How well do first-principles methods describe CuHg(SeO3)2 (P21/c)?

Volume: expt.: 14.51 Å³/atom (293 K, diffraction) | calculated: PBE0 15.33 Å³/atom; DFT-PBEsol 14.69 Å³/atom; DFT-HSE06 15.51 Å³/atom; SCAN 14.7 Å³/atom; r2SCAN+D4 14.48 Å³/atom; DFT (LDA) 13.73 Å³/atom; LAK 15.28 Å³/atom; vdW-DF-cx 14.56 Å³/atom; DFT-r2SCAN 14.83 Å³/atom; r2SCANh 14.73 Å³/atom; vdW-DF2 16.32 Å³/atom; revPBE+D3 14.84 Å³/atom; r2SCAN+D3 14.44 Å³/atom; revTPSS 15.05 Å³/atom